First-principles data

Calculations on CeAlSn (I4_1md) ((001) in-plane biaxial strain of -1.6%) with DFT (PBEsol) (remark: doubtful) yield a mean density of states in a window of roughly ±0.2 eV centred on E_F of 2.476 states/eV per atom.

With DFT (PBEsol), we obtain for In4Al2N4AsP (Cm) (+1% uniaxial strain parallel to [010]) an atomic volume of 17.2 A^3/atom.

With DFT (PBEsol), we obtain for Zr2CS MAX phase (P63/mmc) a cell length a of 3.382 Å, a cell parameter along the c axis of 12.09 Å, a ρ of 6.281 g/cm³ and a mean NN distance of 2.392 Å. Experiment gives Zr2CS (P63/mmc) a = 3.412, c = 12.145 Å (powder XRD) and a density of 6.2 g/cm³ (theoretical density from lattice parameters).

Calculations on Pd3In5Al (P3m1) with MACE-MPA-0 (machine-learned potential) yield a lowest Γ-point phonon frequency excluding acoustic modes (imaginary reported as negative) of 39.68 cm⁻¹.

With DFT (PBEsol), we obtain for TlGaBi2 (P4/mmm) an E_form of 0.04 eV per atom.

Calculations on TaNbO4 (Cmmm) (at 4 GPa) with TPSS yield a mean density of states in a window of roughly ±0.2 eV centred on E_F of 0.458 states/eV per atom.

With DFT (PBE), we obtain for AlBN2 (R3m) ((0001) in-plane biaxial strain of +1%) (remark: doubtful) a directional harmonic mean hole mass ⟨1/m_h*⟩⁻¹ of 0.684 mₑ.

Calculations on ZrSnTe (P4/nmm) (on the lattice of ZrGeTe) with AM05 yield a mean density of states in a window of roughly ±0.2 eV centred on E_F of 0.269 states/eV per atom.

Calculations on ordered Hf0.5Ti0.5Se2 (P-4m2) with DFT (PBEsol) (remark: doubtful: so small a gap may close between the k-points) yield a computed band gap of 0.02 eV.

Calculations on TaNbMo4 (F-43m) with DFT (r2SCAN) yield a mean density of states in a window of roughly ±0.2 eV centred on E_F of 1.029 states/eV per atom.

Calculations on Cr3O2Se (P-6m2) (at 5 GPa) with DFT (PBEsol) (remark: doubtful) yield a mean density of states in a window of roughly ±0.4 eV centred on E_F of 0.841 states/eV per atom, a spin polarization near the Fermi level of 46.87 % and a largest on-site spin moment of 3.219 Bohr magnetons.

With vdW-DF-C09, we obtain for Ge2N2O (Cmc2_1) (-1.5% uniaxial deformation along [001], cell otherwise fixed) an electron band mass of 0.32 mₑ.